DFT results

| Compound | Symmetry | measured | Functional | Orientation-averaged shear modulus G [GPa] | E_iso [GPa] | Isotropic Poisson's ratio | Elastic stiffness constant C11 [GPa] | Elastic stiffness constant C12 [GPa] | Elastic stiffness constant C13 [GPa] |
|---|---|---|---|---|---|---|---|---|---|
| scheelite zirconium germanate | - | - | LAK | 91.8 | 241 | 0.315 | 410 | 170 | 136 |
| Mn2BaP2 | I4/mmm | - | LAK | 30.8 | 77.3 | 0.256 | 121 | 17.6 | 28.4 |
| diamond cubic silicon | - | shear modulus = 64 GPa (300 K), Young's modulus = 160 GPa (diamond), Poisson's ratio = 0.28 (298 K), C11 = 166 GPa (single crystal, 300 K), C12 = 64 GPa (cubic, single crystal, 298 K), C13 = 63.9 GPa (single crystal, literature standard; sample axes, axes 1 and 2 not cube axes) | r2SCAN+D4 | 68.9 | 168 | 0.216 | 169 | 62.9 | 62.9 |
| iron aluminate spinel | - | shear modulus = 84 GPa (hercynite spinel), Poisson's ratio = 0.324 (spinel, 298 K, Hill average from single-crystal constants, ultrasonic pulse), C11 = 266 GPa (hercynite, spinel, single crystal, 298 K), C12 = 182.5 GPa (hercynite, spinel, single crystal, 298 K) | LAK | 88.2 | 231 | 0.312 | 277 | 169 | 169 |
| Ti2GeC MAX phase | - | - | revPBE+D3 | 126 | 306 | 0.211 | 323 | 85.7 | 110 |
| Ta4AlC3 | P63/mmc | shear modulus = 132 GPa, Young's modulus = 324 GPa, Poisson's ratio = 0.23 (β) | revPBE | 145 | 360 | 0.240 | 444 | 126 | 134 |
| tephroite (manganese orthosilicate) | - | shear modulus = 54.6 GPa (ultrasonic resonance), Poisson's ratio = 0.314 (olivine, single crystal, 298 K, Hill average of single-crystal constants, resonance) | r2SCAN+D4 | 51.7 | 137 | 0.328 | 165 | 96.7 | 90.2 |
| CaSnO3 | Pnma | shear modulus = 88 GPa (powder, ultrasonic interferometry) | optB88-vdW | 79.9 | 204 | 0.274 | 278 | 92.8 | 109 |